{"compound": "rock-salt zirconium mononitride", "space_group": "Fm-3m, No. 225", "method": "PET-OMAD-S (machine-learned potential)", "formation energy [eV/atom]": -1.97, "lab value": "formation enthalpy = -365.3 kJ/mol (fcc metal lattice, 298 K)"}
{"compound": "hcp hafnium", "space_group": "P6₃/mmc, No. 194", "method": "DFT (PBEsol)", "remark": "without LO-TO splitting", "highest zone-center phonon [cm-1]": 102}
{"compound": "AuScGe", "space_group": "P6₃mc, No. 186", "system": "(0001) in-plane biaxial strain of -1%", "method": "DFT (PBEsol)", "remark": "doubtful", "density of states within about 0.2 eV of the Fermi level [states/eV per atom]": 0.180}
{"compound": "body-centered cubic niobium metal", "system": "at a pressure of 10 GPa", "method": "DFT (PBEsol)", "volume [Å³/atom]": 16.6, "lab value": "Nb (Im-3m) at ambient pressure: volume = 17.98 Å³/atom (diffraction)"}
{"compound": "Al₂CuIr", "space_group": "P4/mmm, No. 123", "system": "at the lattice parameters of NiCuAl₂", "method": "PET-OMAD-S (machine-learned potential)", "lowest optical phonon at the zone centre (negative if imaginary) [cm⁻¹]": 143.8}
{"compound": "TaMo3", "space_group": "Cmmm", "method": "DFT-LDA", "volume [Å³/atom]": 15.6}
{"compound": "Si₂CSn", "space_group": "Fmm2, No. 42", "system": "ε_[001] = -1%, uniaxial", "method": "PET-OMat-S (machine-learned potential)", "energy relative to the unstrained cell [meV/atom]": 0.933, "uniaxial stress, positive in tension [GPa]": -1.534}
{"compound": "CuAl", "space_group": "Pmmn, No. 59", "method": "EAM (force field)", "remark": "doubtful: it relaxed to a cell whose proportions differ from the given one's by over 8%", "volume [Å³/atom]": 14.5, "lab value": "CuAl (C2/m): volume = 14.03 Å³/atom (diffraction)"}
{"compound": "AlB2-type TiB2", "space_group": "P6/mmm", "system": "at 7.5 GPa", "method": "DFT (PBE)", "density of states within about 0.2 eV of the Fermi level [states/eV per atom]": 0.127}
{"compound": "Ir3Sn2S2", "space_group": "R-3m", "method": "DFT (r2SCAN)", "density of states within about 0.2 eV of the Fermi level [states/eV per atom]": 0.357, "shear modulus (Hill average) [GPa]": 66.60, "Young's modulus (Hill average) [GPa]": 170.9, "elastic constant C11 [GPa]": 229.2, "elastic constant C12 [GPa]": 99.27, "elastic constant C13 [GPa]": 74.99}
{"compound": "zinc-blende gallium(III) phosphide", "space_group": "F-43m, No. 216", "system": "(001) in-plane biaxial strain of -0.8%", "method": "AM05", "electron effective mass [m_e]": 0.30, "lab value": "unstrained GaP (F-43m): electron mass = 0.35 m_e (298 K)"}
{"compound": "Ni₄LuY₃Sb₄", "space_group": "P-43m, No. 215", "method": "DFT-LDA", "calculated band gap [eV]": 0.29}